formula & symmetry & theory & result & expt. \\
\hline
hexagonal SnCu2Ba & P6_3/mmc & DFT (r2SCAN) & free-carrier plasma energy without interband screening 3.99 eV; lowest principal unscreened plasma frequency 2.65 eV; energy of the lowest-lying plasmon 10.41 eV; plasmonic quality factor −ε1/ε2 at 633 nm 0.22; total solar absorptance of an opaque surface 48 %; luminous transmittance of a 10 nm thick film 37 % & - \\
rhombohedral Al7Cu2Zr3 & R-3m & DFT (r2SCAN) & free-carrier plasma energy without interband screening 2.82 eV; lowest principal unscreened plasma frequency 2.71 eV; energy of the lowest-lying plasmon 16.42 eV; total solar absorptance of an opaque surface 42 %; luminous transmittance of a 10 nm thick film 18 %; hyperbolic bandwidth 0.00 eV & - \\
hexagonal Sn2Sc6Si & P-62m & DFT (r2SCAN) & free-carrier plasma energy without interband screening 1.66 eV; lowest principal unscreened plasma frequency 1.19 eV; energy of the lowest-lying plasmon 14.45 eV; total solar absorptance of an opaque surface 53 %; luminous transmittance of a 10 nm thick film 27 %; hyperbolic bandwidth 0.00 eV & - \\
monoclinic Zn2AuY2 & C2/m & DFT (r2SCAN) & free-carrier plasma energy without interband screening 3.32 eV; lowest principal unscreened plasma frequency 2.49 eV; energy of the lowest-lying plasmon 12.64 eV; plasmonic quality factor −ε1/ε2 at 633 nm 0.83; total solar absorptance of an opaque surface 36 %; luminous transmittance of a 10 nm thick film 41 % & - \\
low-temperature covellite (CuS) & - & DFT (r2SCAN) & free-carrier plasma energy without interband screening 3.42 eV; lowest principal unscreened plasma frequency 1.38 eV; energy of the lowest-lying plasmon 1.79 eV; spectral width of the transmission window above the plasmon 0.54 eV; total solar absorptance of an opaque surface 60 %; luminous transmittance of a 10 nm thick film 70 % & CuS (P63/mmc): plasma energy = 4.02 eV (nanostructure, Drude fit) \\
tetragonal RuMoZr2 & P4/mmm & DFT (r2SCAN) & free-carrier plasma energy without interband screening 6.51 eV; lowest principal unscreened plasma frequency 6.14 eV; energy of the lowest-lying plasmon 11.47 eV; plasmonic quality factor −ε1/ε2 at 633 nm 0.12; total solar absorptance of an opaque surface 37 %; luminous transmittance of a 10 nm thick film 23 % & - \\
LaMg7Zn5 & Imm2 & DFT (r2SCAN) & free-carrier plasma energy without interband screening 4.49 eV; lowest principal unscreened plasma frequency 3.67 eV; energy of the lowest-lying plasmon 11.58 eV; plasmonic quality factor −ε1/ε2 at 633 nm 0.91; total solar absorptance of an opaque surface 26 %; luminous transmittance of a 10 nm thick film 16 % & - \\
tetragonal Rh5Mg2B3 & P4/mbm & DFT (r2SCAN) & free-carrier plasma energy without interband screening 4.19 eV; lowest principal unscreened plasma frequency 3.61 eV; energy of the lowest-lying plasmon 16.91 eV; total solar absorptance of an opaque surface 46 %; luminous transmittance of a 10 nm thick film 29 %; hyperbolic bandwidth 0.00 eV & - \\
monoclinic Cu5Pt6Sc & P2/m & DFT (r2SCAN) & free-carrier plasma energy without interband screening 5.11 eV; lowest principal unscreened plasma frequency 4.54 eV; plasmonic quality factor −ε1/ε2 at 633 nm 0.42; total solar absorptance of an opaque surface 34 %; luminous transmittance of a 10 nm thick film 26 %; hyperbolic bandwidth 0.00 eV & - \\
orthorhombic AlCuRu & Cmmm & DFT (r2SCAN) & free-carrier plasma energy without interband screening 4.51 eV; lowest principal unscreened plasma frequency 3.24 eV; energy of the lowest-lying plasmon 19.08 eV; plasmonic quality factor −ε1/ε2 at 633 nm 0.01; total solar absorptance of an opaque surface 42 %; luminous transmittance of a 10 nm thick film 23 % & - \\
RhBi3Te & P21/m & r2SCAN+rVV10 & free-carrier plasma energy without interband screening 2.93 eV; lowest principal unscreened plasma frequency 2.10 eV; energy of the lowest-lying plasmon 16.47 eV; total solar absorptance of an opaque surface 46 %; luminous transmittance of a 10 nm thick film 19 %; hyperbolic bandwidth 0.00 eV & - \\
orthorhombic AuCoLa2 & Amm2 & DFT (r2SCAN) & free-carrier plasma energy without interband screening 3.98 eV; lowest principal unscreened plasma frequency 3.73 eV; energy of the lowest-lying plasmon 11.22 eV; plasmonic quality factor −ε1/ε2 at 633 nm 0.32; total solar absorptance of an opaque surface 40 %; luminous transmittance of a 10 nm thick film 26 % & - \\
TaMnGaC & P63mc & DFT (r2SCAN) & free-carrier plasma energy without interband screening 2.72 eV; lowest principal unscreened plasma frequency 1.26 eV; energy of the lowest-lying plasmon 20.42 eV; total solar absorptance of an opaque surface 46 %; luminous transmittance of a 10 nm thick film 22 %; hyperbolic bandwidth 0.00 eV & - \\
hexagonal NbScC2 & P6_3/mmc & DFT (r2SCAN) & free-carrier plasma energy without interband screening 3.43 eV; lowest principal unscreened plasma frequency 3.10 eV; energy of the lowest-lying plasmon 2.87 eV; spectral width of the transmission window above the plasmon 0.00 eV; plasmonic quality factor −ε1/ε2 at 633 nm 0.12; total solar absorptance of an opaque surface 49 % & - \\
trigonal Zn6RhY2 & P-3m1 & DFT (r2SCAN) & free-carrier plasma energy without interband screening 4.00 eV; lowest principal unscreened plasma frequency 3.88 eV; energy of the lowest-lying plasmon 13.30 eV; plasmonic quality factor −ε1/ε2 at 633 nm 0.29; total solar absorptance of an opaque surface 37 %; luminous transmittance of a 10 nm thick film 24 % & - \\
cubic Ru4Sc11 & Fm-3m & DFT (r2SCAN) & free-carrier plasma energy without interband screening 1.64 eV; energy of the lowest-lying plasmon 10.10 eV; total solar absorptance of an opaque surface 48 %; luminous transmittance of a 10 nm thick film 20 %; absorptive part ε2 of the interband dielectric function averaged from 800 to 2500 nm 31 & - \\